Simulation summary

formula & space group & case & functional & remark & result & expt. \\
\hline
Lu3CuS3Te2 & P-62m & +1.5% biaxial strain in the (10-10) plane & PBEsol+D3 & - & electron effective mass 0.59 electron masses & - \\
GaNbC2 & P63mc & +3% biaxial strain in the (11-20) plane & DFT-PBE & doubtful: the gap is so narrow that the bands may be inverted & electron effective mass 0.33 electron masses & - \\
ScAlN$_{2}$ (scandium aluminum nitride) & R$\bar{3}$m & - & DFT-PBEsol & - & computed smallest direct gap 2.493 eV & - \\
Li$_{8}$PbO$_{6}$ (lithium lead oxide) & R$\bar{3}$ & +0.8% uniaxial strain along [0001] & WC & - & volume 10 Å³ per atom & unstrained Li8PbO6 (R-3): volume = 9.24 Å³/atom (diffraction) \\
Zr$_{8}$Si$_{7}$Ge & C2/m & - & PET-MAD-S 1.6 (machine-learned potential) & - & formation energy -0.6 eV per atom & - \\
NaAsF$_{6}$ & Fm$\bar{3}$m & on the lattice of NaSbF6 & DFT-PBEsol & - & static dielectric constant 5 & - \\
Ba$_{2}$HfTiO$_{6}$ (barium hafnium titanium oxide) & Fm$\bar{3}$m & - & DFT-PBEsol & - & density 7.372 g/cm³; mean distance to the nearest neighbour 2.173 Å; lattice constant a 8.133 Å & - \\
CrFeAs (chromium iron arsenide) & P$\bar{6}$2m & - & AM05 & not the ground state & computed band gap 0.0 eV & band gap = 0 eV (metallic, no gap) \\
YScSi2O7 & C2 & - & DFT-PBEsol & doubtful: it includes the strain energy of another functional's geometry & formation energy -3.2 eV per atom & - \\
Fe$_{4}$B$_{3}$ (iron boride) & C2/c & - & DFT-PBE & - & computed band gap 0.0 eV & - \\
MgCdHg$_{2}$Te$_{4}$ (magnesium cadmium mercury telluride) & Pmm2 & +1.5% uniaxial strain along [001], other dimensions held & DFT-r2SCAN & - & mean distance to the nearest neighbour 2.833 Å; shortest distance from Hg to its first shell of neighbours 2.858 Å; longest distance from Hg to its first shell of neighbours 2.868 Å & - \\
PbCaTi$_{2}$O$_{6}$ (lead calcium titanium oxide) & P4/mmm & - & DFT-r2SCAN & - & density 6.175 g/cm³; mean distance to the nearest neighbour 2.094 Å; lattice constant a 3.892 Å; lattice constant c 7.795 Å; mean distance from the Ti site to its 6 nearest neighbours 1.947 Å & - \\
φ-AgIn$_{2}$ & - & - & LAK & - & computed band gap 0.0 eV & band gap = 0 eV (C16, a metal, no gap) \\
NbZr$_{3}$Si$_{4}$ (niobium zirconium silicide) & Pmmm & - & DFT-PBEsol & - & volume 17 Å³ per atom & - \\
intermetallic NbRe$_{3}$ & Cmmm & - & SevenNet-l3i5 (machine-learned potential) & - & formation energy 0.0 eV per atom & - \\
intermetallic CoNi$_{2}$Cu$_{4}$ & Imm2 & +1.5% uniaxial strain along [010] & EAM (force field) & - & energy relative to the unstrained cell 0.809 meV/atom; uniaxial stress, positive in tension 1.482 GPa & - \\